Q: What does WC give for a (0001) slab of Rh$_{2}$O$_{3}$ (dirhodium trioxide) (space group R$\bar{3}$c) (9.3 Å thin film)?
A: The calculated smallest valence-to-conduction band gap at the same k-point is 0.409 eV.
When bulk Rh2O3 (III, Pbca) is measured, the band gap is 1.2 eV.

Task: estimate the PBE+D4 result for a neutral S-on-Se antisite (site 1 of 2) in Ga$_{2}$SeS (space group P3m1) (32-atom supercell, referenced to the pure elements) (remark: doubtful: it includes the strain energy of another functional's geometry).
Answer: energy of formation -0.36 eV

Task: estimate the GGA-PBEsol result for a (001) slab of Cu$_{2}$GaAlO$_{4}$ (space group Pnnm) (5.8 Å thin film).
Answer: ionisation energy 4.90 eV

Task: estimate the r²SCAN result for C at the B position in Nb$_{3}$B$_{2}$ (space group P4/mbm) (1 of 12 replaced).
Answer: substitution energy E$_{sub}$ 0.93 eV

Task: estimate the GGA-PBEsol result for a (001) film of Co3Se4 (about 11 Å thick, with Te for the outermost Se).
Answer: average DOS within approximately ±0.2 eV of the Fermi level 0.877 states/eV per atom

Task: estimate the PBE+D3(BJ) result for W$_{3}$MoS$_{4}$Te$_{4}$ (space group P3m1).
Answer: unit-cell parameter a 3.318 Å and lattice parameter c 25.63 Å

Task: estimate the revPBE result for a (0001) slab of α-quartz silicon(IV) oxide (space group P3$_{2}$21) (7.3 Å thin film).
Answer: ionisation energy 8.37 eV
Experimentally, SiO2 (amorphous) has an ionisation energy of 9.4 eV.

Q: What does r²SCAN give for BaSrZrSnO6 (space group I-4)?
A: The electron effective mass is 0.51 m_e.

Q: What does HSE06@PBE give for a neutral native O interstitial in monoclinic hafnium(IV) oxide (24-atom supercell)?
A: The calculated largest energy gap near the Fermi level is 5.720 eV and the calculated occupied-unoccupied gap is 5.720 eV.
As measured, undoped HfO2 (monoclinic, P21/c) has a band gap of 5.8 eV.

Task: estimate the MACE-MPA-0+D3(BJ) (machine-learned potential) result for a (11$\bar{2}$0) slab of PbCdSSe (space group R3m) (4.1 Å thin film).
Answer: specific surface energy 0.36 J/m^2

Task: estimate the HSE06@PBE result for a neutral native Cd interstitial in CdMg$_{2}$O$_{3}$ (space group I$\bar{4}$m2) (30-atom supercell).
Answer: calculated occupied-unoccupied gap 1.530 eV

Task: estimate the LAK result for Zn$_{4}$SeS$_{3}$ (space group P$\bar{4}$3m).
Answer: calculated band gap 2.97 eV

Q: What does DFT-LDA give for a neutral Ti-site vacancy in ZrTiN$_{2}$ (space group R$\bar{3}$m) (28-atom supercell, referenced to the pure elements)?
A: The energy of formation is 3.85 eV.

Task: estimate the GGA-PBE result for Si substituting for As (next to 1 Al and 3 In) in In2GaAl2As5 (space group Cm) (1 in 15).
Answer: calculated occupied-unoccupied gap 0.000 eV

Q: What does GGA-PBEsol give for TaNbRu$_{3}$Co$_{3}$ (space group P4mm)?
A: The mean atomic volume is 13.0 Å³ per atom.

Q: What does GGA-PBEsol give for Nb at the Hf position in HfTiZr$_{2}$O$_{8}$ (space group I$\bar{4}$2m) (1 of 5 replaced)?
A: The substitution energy E$_{sub}$ is 3.36 eV.

Q: What does GGA-PBE give for RuCo$_{5}$ (space group P2/m)?
A: The formation enthalpy is 0.12 eV per atom.

Q: What does HSE06@PBE give for a (11$\bar{2}$0) slab of HfSiC$_{2}$ (space group R3m) (6.6 Å thin film)?
A: The calculated band gap is 1.56 eV.

Task: estimate the GGA-PBEsol result for SnSi$_{2}$ (space group I4$_{1}$/amd).
Answer: mean atomic volume 24.4 Å³ per atom

Q: What does GGA-PBEsol give for V (space group Im-3m)?
A: The mean atomic volume is 13.0 Å³ per atom.
In experiments on V (Im-3m), the volume is 13.82 Å³/atom (diffraction).

Q: What does MS2 give for HfFeGe (space group P$\bar{6}$2m) (remark: doubtful: it includes the strain energy of another functional's geometry)?
A: The formation enthalpy is -0.55 eV per atom.

Q: What does GGA-PBEsol give for the (10-10) surface of Al2Cu (space group P-3m1) (12.3 Å film)?
A: The workfunction is 4.12 eV.

Q: What does MS2 give for orthorhombic calcium dibromide (remark: doubtful: it includes the strain energy of another functional's geometry)?
A: The formation enthalpy is -2.23 eV per atom.
Experiment gives CaBr2 (Pnnm) a formation enthalpy of -161.3 kcal/mol.

Q: What does r²SCAN give for a (0001) slab of Li$_{3}$Ga$_{2}$ (space group R$\bar{3}$m) (9.2 Å thin film)?
A: The specific surface energy is 2.02 J/m^2.